Computed values

KICl2 in Pbca, orthorhombic | r2SCAN+rVV10 | volume 31.6 Å3/atom; vs experimental value: KICl2 (P21/c): volume 33.47 Å³/atom (diffraction)
Ni4Ge3P9 in Cm, monoclinic, treated as non-magnetic | r2SCAN | volume 15.4 Å3/atom
Cs2Ti3O7 in C2/c, monoclinic | r2SCAN+rVV10 | volume 19.4 Å3/atom
Pt2Al3Si in Pn-3m | r2SCAN | volume 16.7 Å3/atom
Na2NbSbO6 in P21/c, monoclinic | r2SCAN | volume 11.6 Å3/atom
TaSi2P4 in R3m | r2SCAN | volume 19.8 Å3/atom
RbGeIO6 in P312, trigonal | r2SCAN | volume 15.7 Å3/atom
NaBeAs in P63/mmc, hexagonal | r2SCAN+rVV10 | volume 18.4 Å3/atom; vs experimental value: volume 18.85 Å³/atom (diffraction)
Na2SrSbH in P42/mmc, tetragonal | r2SCAN+rVV10 | volume 23.4 Å3/atom
rhombohedral CsGeCl3 in R3m, rhombohedral | r2SCAN+rVV10 | volume 30.8 Å3/atom
HfSnS3 in Pnma, orthorhombic | HSE06 | volume 25.3 Å3/atom; vs experimental value: volume 23.42 Å³/atom (diffraction)
RhReAs2Te2 in P21 | r2SCAN+rVV10 | volume 20.2 Å3/atom
Rb2LiAlF6 in R-3m | r2SCAN | volume 13.5 Å3/atom
3R-TaS2 in R3m | r2SCAN+rVV10 | volume 19.6 Å3/atom; vs experimental value: TaS2 (Fmm2): volume 35.06 Å³/atom (diffraction)
LiTi4Si4 in Immm, orthorhombic | r2SCAN | volume 15.4 Å3/atom
ilmenite-type CdGeO3 | r2SCAN | volume 11.3 Å3/atom; vs experimental value: CdGeO3 (C2/c): volume 13.41 Å³/atom (diffraction)
Hg3Po2Cl2 in I213, cubic | r2SCAN+rVV10 | volume 29.8 Å3/atom
KPt2B2 in I4/mmm, tetragonal | r2SCAN | volume 18.7 Å3/atom
Pd2Cu3Zn4In in R-3m, rhombohedral | r2SCAN | volume 14.0 Å3/atom
Ag5Ba2YS6 in C2/m, monoclinic | r2SCAN | volume 23.3 Å3/atom
CLYC (Cs2LiYCl6) | r2SCAN | volume 28.9 Å3/atom; vs experimental value: volume 28.82 Å³/atom (diffraction)
NO3Cl in P21, monoclinic | vdW-DF3-opt2 | volume 16.2 Å3/atom
Ba6RhBi2 in P-62m, hexagonal | r2SCAN+rVV10 | volume 39.5 Å3/atom
LiScTe2 in R-3m, rhombohedral | r2SCAN+rVV10 | volume 25.8 Å3/atom